DFT results

Within PBEsol, YScTe4 in C2/m, no. 12 is found to have a volume of 27.4 Å^3/atom.
Within r2SCAN, KTlC2O6 in R-3, no. 148 is found to have a volume of 13.9 Å^3/atom.
Within r2SCAN, RbNaAg2Se2 in C2/m, no. 12 is found to have a volume of 34.0 Å^3/atom.
Ga8N3Sb5 in P3m1, no. 156 was studied in PBEsol, where its volume equals 21.6 Å^3/atom.
Within PBEsol, GeSi3 in P-4m2, no. 115 is found to have a volume of 20.6 Å^3/atom.
Fe6PtPd in Fm-3m was studied in r2SCAN, where its volume equals 13.2 Å^3/atom.
AlGa2NAs2 in Imm2, no. 44 was studied in mBEEF, where its volume equals 18.1 Å^3/atom.
Within r2SCAN, AgAlSiTe4 in I-4, no. 82 (uniaxially strained by +0.8% along [001]) is found to have a volume of 31.2 Å^3/atom.
LuTaSe4 in P2/c, no. 13 (P = 2 GPa) was studied in r2SCAN, where its volume equals 23.9 Å^3/atom.
NbZr2TiN2 in Amm2 was studied in mBEEF, where its volume equals 14.3 Å^3/atom.
Rh2Pt4In7Sn in Pm, no. 6 (uniaxially strained by +1.6% along [100]) was studied in PBEsol, where its volume equals 20.5 Å^3/atom.
Within r2SCAN, Ga4Al3P6As in R3m, no. 160 (+1% equibiaxial strain in (10-10)) is found to have a volume of 21.0 Å^3/atom.
ZrCuAl in Imma, no. 74 (uniaxially strained by +1.5% along [010]) was studied in PBEsol, where its volume equals 16.0 Å^3/atom.
Within MACE-MPA-0 (machine-learned potential), Zr8Ag4Zn3Hg in Immm is found to have a volume of 19.8 Å^3/atom.
Within rev-vdW-DF2, Sn2Re2Se5Te3 in P3m1 (at 6 GPa) is found to have a volume of 22.4 Å^3/atom.
Within rev-vdW-DF2, Mn2GeI6 in P-31m, no. 162 is found to have a volume of 33.8 Å^3/atom.
Within PBEsol, SmCo3B2 in P6/mmm, no. 191 (uniaxially strained by -1.2% along [0001]) is found to have a volume of 10.6 Å^3/atom. In experiments on unstrained SmCo3B2 (P6/mmm), the volume is 11.29 Å³/atom (diffraction).
TaRuP in Pnma, no. 62 was studied in r2SCAN, where its volume equals 14.0 Å^3/atom.
Within PBEsol, Ni2Co3Ga in Cmmm, no. 65 is found to have a volume of 10.9 Å^3/atom.
Within r²SCAN+rVV10, VPt3 in P63/mmc (spins ferromagnetic) is found to have a volume of 14.6 Å^3/atom. As measured, VPt3 (Pm-3m) has a volume of 14.59 Å³/atom (diffraction).
Mg6FeS6O2 in I4/mmm, no. 139 was studied in HSE06, where its volume equals 16.5 Å^3/atom.
Within SG4, Pt2Ga2Sn in P-3m1, no. 164 is found to have a volume of 17.9 Å^3/atom.
Nb2Co8NiGa in P3m1, no. 156 was studied in MACE-MPA-0 (machine-learned potential), where its volume equals 12.3 Å^3/atom.
Within PBEsol, Ta3W13 in Amm2, no. 38 (uniaxially strained by +2% along [010]) is found to have a volume of 16.1 Å^3/atom.